## AuFe2Ga in P4/mmm, tetragonal
revPBE results
density of states within about 0.2 eV of the Fermi level: 0.764 states/eV per atom
mean Fermi velocity: 2.838 10⁵ m/s
spin polarisation near the Fermi level: -51.96 %
largest spin moment on one atom: 2.603 μB

## MnRb2S2 in Ibam, orthorhombic
DFT (PBE) results
computed band gap: 1.10 eV

## B3NP2 in P3m1, trigonal
PET-MAD-S 1.6 (machine-learned potential) results
lowest optical phonon at the zone centre (negative if imaginary): 211.1 cm⁻¹

## ordered CrI0.5Br2.5, isolated sheet, isotropic in-plane strain of -2%
r2SCAN+rVV10 results
remark: doubtful
ionization energy: 6.60 eV

## Si3C2Sn in P3m1, at 6 GPa
rev-vdW-DF2 results
change in volume: -8.647 %

## GaO3Y in C2/m, monoclinic
mBJ results
hole mass (harmonic mean over directions): 2.977 m_e

## WMoS4 in P-6m2, at 0.5 GPa
GFN1-xTB (tight binding) results
volume: 17.2 Å³/atom

## LaLiO6Ti2 in I-42m, tetragonal, at 4.5 gigapascals
hybrid DFT (HSE06) results
computed smallest direct gap: 3.611 eV

## ordered Sc0.5In0.5N in P4/mmm, tetragonal, +0.5% axial strain in the [110] direction
GW (G0W0 from PBE) results
computed smallest direct gap: 1.206 eV

## Al3Mg in Cmmm, orthorhombic, (001) plane strained biaxially by -3%
DFT (PBE) results
density of states within about 0.2 eV of the Fermi level: 0.376 states/eV per atom
mean in-plane stress, positive in tension: -4.379 GPa

## MoAg6 in Fm-3m
DFT (PBEsol) results
volume: 18.6 Å³/atom

## tetragonal MoO4Sr, [001], [110] shear strain component = +1.5%
DFT (PBE) results
energy relative to the unstrained cell: 0.328 meV/atom
shear stress: 0.456 GPa

## LaLuO3 in P3m1, trigonal
PW91 results
remark: doubtful: it includes the strain energy of another functional's geometry
formation energy: -3.38 eV/atom

## Al2Ge3N8Zn3 in Cmm2, orthorhombic, at 2.5 gigapascals
DFT (PBEsol) results
longest distance from N to its first shell of neighbours: 2.164 Å
change in volume: -1.391 %

## Co3CuNi4 in P4mm, tetragonal, -1% axial strain in the [100] direction
PET-OMat-S (machine-learned potential) results
volume: 10.9 Å³/atom

## SbB3N4 in Pm
vdW-DF-cx results
density of states within about 0.2 eV of the Fermi level: 0.185 states/eV per atom

## AsS in C2/c, monoclinic
r2SCAN+D3(BJ) results
energy relative to the P21/c structure: 2.88 meV/atom

## ordered Mg0.5Zn0.5O in R-3m, rhombohedral, +3% axial strain in the [11-20] direction
DFT (PBEsol) results
lowest optical phonon at the zone centre (negative if imaginary): 101.5 cm⁻¹
mean electronic relative permittivity: 4.148
long-wavelength refractive index (mean over directions): 2.037

## ordered Sn0.75Si0.25O2 in P2, monoclinic, +2% axial strain in the [100] direction
DFT (PBE) results
mean electron effective mass: 0.20 m_e

## AuCsF2 in R-3m, rhombohedral
PBE+D3(BJ) results
volume: 20.3 Å³/atom

## Ge3Si2Sn in P3m1, trigonal, -1% axial strain in the [0001] direction
SevenNet-l3i5 (machine-learned potential) results
remark: without LO-TO splitting
highest zone-center phonon frequency: 334 cm-1

## LiAg in P3m1, +2% uniaxial strain along [11-20]
DFT (PBE) results
volume: 17.6 Å³/atom
expt.: unstrained LiAg (Pm-3m): volume = 15.90 Å³/atom (diffraction)

## C15 ScAl2 in Fd-3m
WC results
remark: without LO-TO splitting
highest zone-center phonon frequency: 483 cm-1

## InGaP2 in R-3m
DFT (r2SCAN) results
remark: doubtful: it includes the strain energy of another functional's geometry
formation energy: -0.04 eV/atom

## BiCuTe2 in R3m, rhombohedral
DFT (PBEsol) results
computed band gap: 0.00 eV

## LaTi3Si4 in Pm
DFT (r2SCAN) results
density of states within about 0.2 eV of the Fermi level: 0.542 states/eV per atom

## wurtzite LiBr in P63mc
vdW-DF2 results
volume: 27.0 Å³/atom
expt.: LiBr (Fm-3m): volume = 20.81 Å³/atom (diffraction)

## MgS6Zn5 in P3m1, trigonal, at the lattice parameters of CdZn5S6
DFT (PBEsol) results
mean distance to the nearest neighbour: 2.339 Å
mean distance from the Mg site to its 4 nearest neighbours: 2.416 Å

## cubic perovskite AgNbO3, at the lattice parameters of NaNbO3
DFT (r2SCAN) results
hole mass (harmonic mean over directions): 1.569 m_e

## CoMnNiPt in Pmmm, orthorhombic
SevenNet-l3i5 (machine-learned potential) results
shear modulus (Hill average): 76.83 GPa
Young's modulus (Hill average): 197.8 GPa

## L12 Pt3Zn
DFT (PBE) results
formation energy: -0.32 eV/atom

## CdGeNa2O4 in Pmm2, orthorhombic
MACE-MPA-0 (machine-learned potential) results
formation energy: -1.48 eV/atom